DFT results

When Pb<sub>2</sub>BiNbO<sub>6</sub> in C2/m, No. 12 is calculated with OFR2, the computed VBM–CBM gap is 1.73 eV. We ran PET-OMat-S (machine-learned potential) on Ca<sub>2</sub>SnN<sub>2</sub> in C2/m, No. 12 and found that its Voigt–Reuss–Hill shear modulus is 43.29 GPa, its E<sub>VRH</sub> is 107.1 GPa, its Poisson's ratio ν<sub>H</sub> in the Hill approximation is 0.237, its longitudinal sound velocity v<sub>l</sub> (polycrystalline) is 5.366 km/s, its S-wave velocity of the polycrystalline material is 3.148 km/s and its Debye temperature (elastic) is 402.1 K. When Be4Hg3S6Se in R3m is calculated with HSE06, the computed VBM–CBM gap is 1.26 eV. When VCo2Al in P4/mmm is calculated with r2SCAN, the density of states within about 0.4 eV of the Fermi energy is 0.518 states/eV per atom, the degree of spin polarisation around E<sub>F</sub> is 88.20 % and the highest spin moment of any atom is 1.039 μB. Experimentally, VCo2Al (Fm-3m) has an ordered moment of 0.92 μB (for Co). We ran HSE06 on AgAu in Pmma and found that its density of states within about 0.2 eV of the Fermi energy is 0.241 states/eV per atom and its Fermi-surface average of v<sub>F</sub> is 13.64 10⁵ m/s. We ran HSE12s on Cu3AgCd2Si2O4Te4 in C2 and found that its computed smallest direct gap is 1.858 eV. We ran r2SCAN on BaGe<sub>2</sub>As<sub>2</sub> in P4<sub>2</sub>mc, No. 105 and found that its cell volume per atom is 26.9 Å³ per atom. Experiment gives it a volume of 26.26 Å³/atom (diffraction). We ran r²SCAN-L on Mn<sub>16</sub>GaGe in C2/m, No. 12 (remark: doubtful: it includes the strain energy of another functional's geometry) and found that its E<sub>f</sub> is 0.12 eV per atom. We ran HSE06 on CsNaBi2Ti4O12 in Amm2 (-0.5% biaxial strain in the (001) plane) and found that its cell volume per atom is 14.1 Å³ per atom. When C10ZnMn2O10 in P-1 is calculated with r²SCAN+rVV10, the wavenumber of the lowest-lying optical phonon at the Brillouin zone centre (negative if imaginary) is 54.01 cm-1. We ran MACE-MPA-0 (machine-learned potential) on Mg<sub>4</sub>Zn<sub>4</sub>S<sub>7</sub>Se in P3m1, No. 156 and found that its stiffness matrix element C44 is 17.26 GPa, its Poisson's ratio ν<sub>H</sub> in the Hill approximation is 0.334, its longitudinal sound velocity v<sub>l</sub> (polycrystalline) is 5.384 km/s, its S-wave velocity of the polycrystalline material is 2.691 km/s and its Debye temperature (elastic) is 319.8 K. We ran PET-OMat-S (machine-learned potential) on InGa3P2Sb2 in I-4m2 and found that its longitudinal sound velocity v<sub>l</sub> (polycrystalline) is 4.290 km/s, its S-wave velocity of the polycrystalline material is 2.417 km/s and its Debye temperature (elastic) is 267.5 K. We ran r2SCAN on CuFe2Si in Fm-3m (remark: doubtful) and found that its cell volume per atom is 11.5 Å³ per atom. We ran PBEsol on Ge<sub>6</sub>TeSe<sub>3</sub>S<sub>2</sub> in P1, No. 1 (biaxially strained by -3% in the (001) plane) and found that its maximum first-shell Ge–neighbour separation r<sub>max</sub> is 3.143 Å and its lattice strain Δd/d<sub>0</sub> of the (001) planes is 2.247 %. When CsCl-type CaO is calculated with rSCAN, the average electron effective mass is 0.62 m0. When CaO (phase not stated) is measured, the electron mass is 0.68 m_e (700 to 800 K, polaron, Hall mobility). We ran HSE06+D3 on BiSc<sub>5</sub>Se<sub>6</sub>Te<sub>3</sub> in P3m1, No. 156 and found that its density is 5.199 g/cm3, its mean nearest-neighbour distance is 2.726 Å, its a is 4.013 Å, its unit-cell parameter c is 29.55 Å and its average of the 6 shortest interatomic distances from the Sc site is 2.828 Å.